PW91 run on B1 SrO finished: CBM effective mass = 0.53 mₑ; vs expt.: electron mass = 0.77 m_e (polaron, Hall mobility)
PBEsol run on NaBiTe₂ (R3m) finished: lattice constant a = 5.242 angstrom, lattice parameter c = 20.03 angstrom, D_calc = 5.092 g/cm^3, average distance from each atom to its closest neighbor = 2.930 angstrom, separation of the closest pair of atoms = 2.808 angstrom
r2SCAN run on GaAl3As4 (P-3m1), Cd substituting for Al (site 2 of 2), 1 in 12 (remark: doubtful: it includes the strain energy of another functional's geometry) finished: ΔE_sub = 1.1 eV
PBEsol run on Pt₂Ga₃ (P-3m1), Sn_Ga (11-fold site), 5.56% Sn finished: DOS within ~0.4 eV of E_F = 0.221 states/eV per atom
PBE run on TiV₄Si₃ (I4/mcm) finished: formation energy per atom = -0.6 eV/atom
r2SCAN+D4 run on Al(001) surface, 8.0 Å film (remark: doubtful) finished: DOS within ~0.2 eV of E_F = 0.419 states/eV per atom
r2SCAN run on TiGeSi (C2/c) finished: DOS within ~0.2 eV of E_F = 0.331 states/eV per atom
PET-MAD-S 1.6 (machine-learned potential) run on In₄GaP₂As₃ (Imm2) finished: lowest zone-center optical phonon frequency (negative if imaginary) = 47.73 1/cm
vdW-DF-cx run on bixbyite La₂O₃, Y_La (site 2 of 2), 1 in 16 finished: ΔE_sub = -0.3 eV
r2SCAN run on LuNaSSe(110) surface (I4₁md), 11.9 Å film finished: average distance from each atom to its closest neighbor = 2.660 angstrom, extent of the slab's atomic coordinates along the surface normal = 10.39 angstrom, separation of the closest pair of atoms = 2.522 angstrom
PBEsol run on Li3N-type Na₃N finished: lattice constant a = 4.429 angstrom, lattice parameter c = 4.719 angstrom
PBEsol run on Zr₃Ti₃NiAl₂ (Amm2) finished: formation energy per atom = -0.3 eV/atom
PBE run on MgBe₃O₄ (P3m1) finished: lowest zone-center optical phonon frequency (negative if imaginary) = 128.5 1/cm, mean electronic dielectric constant ε_∞ = 3.125
r2SCAN+SOC run on VW₂N₃(010) surface (Amm2), 5.7 Å film (remark: doubtful: it includes the strain energy of another functional's geometry) finished: γ_surf = 2.3 J m⁻²
SevenNet-0 (machine-learned potential) run on β1-NiZn (P4/mmm), (110) surface, 7.5 Å film finished: γ_surf = 1.4 J m⁻²
PBEsol run on YAl₄N₅(100) surface (C2/m), 8.7 Å film finished: electron affinity (EA) = 4.8 eV
LDA run on Pd₃Pt₅Se₈ (P1) (remark: doubtful: it includes the strain energy of another functional's geometry) finished: formation energy per atom = -0.3 eV/atom
r2SCAN run on PbSnSTe (R3m) finished: calculated largest eigenvalue gap in the neighborhood of the Fermi level = 0.382 eV, calculated highest occupied to lowest unoccupied eigenvalue gap = 0.382 eV
PBE run on AlN(10-10) surface, 13.5 Å film (remark: doubtful: it includes the strain energy of another functional's geometry) finished: γ_surf = 2.2 J m⁻²
PBEsol run on C, B_C in a sheet, 1 in 32 finished: lattice constant a = 2.473 angstrom, vertical height h between the lowest and highest atoms = 0.000 angstrom, average of the 3 shortest interatomic distances from the doping site = 1.492 angstrom, ΔA_atom/A_atom = 1.028 %
PBEsol run on CaF₂(010) surface (Pnma), 7.1 Å film finished: electron affinity (EA) = 1.2 eV
PBEsol run on HfSi₃O₈ (C2) finished: lattice constant a = 7.480 angstrom, b = 7.627 angstrom, lattice parameter c = 7.527 angstrom
PBEsol run on Hf3Ge3N8 (R3), neutral N interstitial, 28-atom cell, from the pure elements finished: energy of formation = 1.5 eV
MS2 run on Al₂PAs (R3m) (remark: doubtful: it includes the strain energy of another functional's geometry) finished: formation energy per atom = -0.7 eV/atom
HSE06@PBE run on Cd₂SSe(11-20) surface (P3m1), 4.3 Å film finished: electron affinity (EA) = 3.6 eV
LDA run on SrSnS₃(010) surface (Pnma), 3.9 Å film finished: electron affinity (EA) = 4.3 eV
PBE run on Ir₂PdNiSi₂Ge₂ (Pm) finished: DOS within ~0.4 eV of E_F = 0.272 states/eV per atom
HSE06@PBE run on rhombohedral WS₂, 2D sheet, 2 layers (remark: doubtful) finished: ionization potential = 5.4 eV; vs expt.: WS2 (R3m): ionisation energy = 5.74 eV (film, 1 layer)
PBE run on ScGa₂PO₇ (Cm) (remark: doubtful: it includes the strain energy of another functional's geometry) finished: alloy formation enthalpy from the R3m parent compounds Ga₃PO₇ and Sc₃PO₇ = 1.137 meV/atom
PBEsol run on Pt2Al3 (P-3m1), (10-10) surface, 3.7 Å film (remark: doubtful: it includes the strain energy of another functional's geometry) finished: γ_surf = 2.1 J m⁻²
PBE run on SnHf₂SiO₈ (Imm2), neutral V_Hf (site 1 of 2), 24-atom cell, from the pure elements (remark: doubtful: it includes the strain energy of another functional's geometry) finished: energy of formation = 15.7 eV
LDA run on trigonal Ge₂Sb₂Te₅, neutral Te_Sb, 36-atom cell, from the pure elements (remark: doubtful: it includes the strain energy of another functional's geometry) finished: energy of formation = 0.9 eV